Computed values

tetragonal Nb5Te4 in I4/m / r²SCAN-L / density of states within about 0.4 eV of the Fermi level 0.648 states/eV per atom
BaAu2ZnIn in I-4m2, (100) surface, 6.7 Å film / r2SCAN meta-GGA / mean distance to the nearest neighbour 2.851 Å / distance between the film's outermost nuclei 4.684 Å / shortest distance between two atoms 2.670 Å
LiCaGaF6 in P312 / DFT (PBEsol) / energy of formation -3.2 eV/atom
Ti4CuNiAl6 in P-3m1 / DFT-LDA / net moment 0.0 μB/atom
monoclinic Ge6SSnTe6 in Cm, neutral missing Ge atom (v_Ge) (site 5 of 6), 42-atom cell, chemical potentials of the pure elements / HSE06 hybrid DFT (remark: doubtful: it includes the strain energy of another functional's geometry) / defect formation energy 0.4 eV
tetragonal H2Sr2Te in I4/mmm, (100) face, film thickness 12.3 Å / r2SCAN meta-GGA / theoretical band gap 0.6 eV
CdPo in F-43m / PET-MAD-S 1.6 (machine-learned potential) / energy of formation -0.4 eV/atom
orthorhombic Ag2C2N2STe in Pmn21 / HSE06 hybrid DFT / theoretical band gap 2.9 eV
rhombohedral Ag2AuPt in R-3m, (11-20) face, film thickness 5.6 Å / r2SCAN meta-GGA (remark: doubtful) / density of states within about 0.2 eV of the Fermi level 0.512 states/eV per atom
Cs2AgFeCl6 in Fm-3m / r²SCAN+rVV10 (remark: not the ground state) / largest spin moment on one atom 4.026 μB; vs measured: ordered moment = 3.5 μB (for Fe, 1.5 K, neutron powder diffraction)
monoclinic S4SnW in C2/m, sheet, 2 layers thick / rev-vdW-DF2 / density of states within about 0.2 eV of the Fermi level 0.345 states/eV per atom
rhombohedral NaRhSe2 in R-3m, neutral Rh antisite on the Na site (Rh_Na), 28-site supercell / AM05 / theoretical gap between filled and empty levels 0.151 eV